{"compound": "orthorhombic CN2OSe2", "space_group": "P2_12_12_1", "system": "2 GPa", "method": "r²SCAN+D3(BJ)", "orientationally averaged effective hole mass (harmonic average) [m₀]": 2.423}
{"compound": "monoclinic C5H4N2Se2", "space_group": "P2_1/m", "method": "r²SCAN+D3(BJ)", "shortest H–X distance (X in the first shell) [Å]": 1.026, "longest H bond length in the first coordination shell [Å]": 1.085}
{"compound": "Mg4Zn3CdS8", "space_group": "C2", "method": "HSEsol", "calculated VBM–CBM gap [eV]": 3.5}
{"compound": "tetragonal TaRu5Si4", "space_group": "P4/mmm", "method": "optB88-vdW", "remark": "doubtful: it includes the strain energy of another functional's geometry", "E_form [eV per atom]": -0.4}
{"compound": "rhombohedral FeCo3Ni3", "space_group": "R3m", "method": "EAM (force field)", "elastic constant C44 [GPa]": 56.18, "Poisson's ratio (Voigt–Reuss–Hill average)": 0.329, "polycrystalline P-wave velocity [km/s]": 5.415, "polycrystalline shear wave velocity [km/s]": 2.737, "Debye characteristic temperature from elastic data [K]": 409.7}
{"compound": "α-alane (aluminum trihydride)", "system": "5 GPa", "experimental value": "AlH3 (R-3c) at ambient pressure: optical gap = 3.72 eV (powder, UV-vis diffuse reflectance absorption edge)", "method": "LDA", "calculated lowest direct band-gap energy E_dir [eV]": 2.983}
{"compound": "tetragonal LaRhP", "space_group": "I4_1md", "method": "vdW-DF3-opt2", "E_form [eV per atom]": -1.3}
{"compound": "cubic La3Li3Bi4", "space_group": "I-43d", "method": "MACE-MPA-0 (machine-learned potential)", "polycrystalline P-wave velocity [km/s]": 3.199, "polycrystalline shear wave velocity [km/s]": 1.944, "Debye characteristic temperature from elastic data [K]": 213.2}
{"compound": "rhombohedral CaInCl3", "space_group": "R3m", "method": "PBEsol", "V/N [Å^3/atom]": 31}
{"compound": "fcc Ar", "space_group": "Fm-3m", "system": "-0.8% biaxial strain in the (111) plane", "experimental value": "unstrained Ar (solid, Fm-3m): band gap = 14.16 eV (4.2 K, exciton absorption series limit)", "method": "HSE06+D3", "calculated VBM–CBM gap [eV]": 10.2}
{"compound": "triclinic C18H10F2N2O4", "space_group": "P-1", "system": "1 GPa", "experimental value": "C18H10F2N2O4 (P-1) at ambient pressure: volume = 10.92 Å³/atom (293 K, diffraction)", "method": "LDA", "V/N [Å^3/atom]": 9}
{"compound": "monoclinic H2CdF4", "space_group": "C2/m", "method": "r²SCAN+D3(BJ)", "remark": "doubtful; without LO-TO splitting", "highest-frequency Γ mode without LO–TO splitting [cm⁻¹]": 1646}
{"compound": "NbV2Si6", "space_group": "C222", "method": "PET-OMat-S (machine-learned potential)", "Hill-averaged shear modulus GH [GPa]": 126.5, "Hill Young's modulus EH [GPa]": 304.7, "Poisson's ratio (Voigt–Reuss–Hill average)": 0.204, "polycrystalline P-wave velocity [km/s]": 8.291, "polycrystalline shear wave velocity [km/s]": 5.053, "Debye characteristic temperature from elastic data [K]": 697.3}
{"compound": "trigonal NbMo3Se7Te", "space_group": "P3m1", "method": "HSE06+D3(BJ)", "DOS near EF (about ±0.4 eV) [states/eV per atom]": 0.191}
{"compound": "tetragonal Zr4TaC5", "space_group": "I4/m", "method": "r2SCAN", "V/N [Å^3/atom]": 13}
{"compound": "tetragonal Zr4MoGa3", "space_group": "I4/mcm", "method": "HSE12s", "calculated VBM–CBM gap [eV]": 0.0}
{"compound": "monoclinic CoNiAlSi2", "space_group": "Cm", "method": "HSE06", "calculated VBM–CBM gap [eV]": 0.0}
{"compound": "rhombohedral niobium(IV) sulfide (NbS2)", "space_group": "R-3m", "system": "-1.2% (0001) biaxial strain", "method": "r²SCAN+D3(BJ)", "V/N [Å^3/atom]": 19}
{"compound": "orthorhombic V6WFe", "space_group": "Amm2", "system": "+0.5% (001) biaxial strain", "method": "HISS", "calculated VBM–CBM gap [eV]": 0.0}
{"compound": "tetragonal NpFe2Si2", "space_group": "I4/mmm", "system": "+4.5% biaxial strain parallel to (001), zero out-of-plane strain", "method": "PBEsol", "mean nearest-neighbour distance [Å]": 2.464, "shortest Si–X distance (X in the first shell) [Å]": 2.308, "longest Si bond length in the first coordination shell [Å]": 2.488}
{"compound": "rhombohedral dicobalt triselenide (Co2Se3)", "space_group": "R-3", "method": "PET-OMat-S (machine-learned potential)", "lowest zone-center optical phonon frequency (negative if imaginary) [cm⁻¹]": 107.5}
{"compound": "cubic TiMn2", "space_group": "Fd-3m", "system": "two-up, two-down spin sequence", "experimental value": "TiMn2 (P63/mmc): volume = 13.38 Å³/atom (diffraction)", "method": "LDA", "remark": "doubtful", "V/N [Å^3/atom]": 12}
{"compound": "monoclinic NaLiPb2S3", "space_group": "Cm", "method": "r2SCAN", "orientationally averaged effective hole mass (harmonic average) [m₀]": 1.373, "Hill-averaged shear modulus GH [GPa]": 15.32, "Hill Young's modulus EH [GPa]": 37.88, "Poisson's ratio (Voigt–Reuss–Hill average)": 0.236, "polycrystalline P-wave velocity [km/s]": 3.005}
{"compound": "C54 RuAl2", "system": "ε = +3.6% along [010], all other strain components zero", "method": "HSE06", "mean nearest-neighbour distance [Å]": 2.566, "shortest Ru–X distance (X in the first shell) [Å]": 2.566, "longest Ru bond length in the first coordination shell [Å]": 2.739}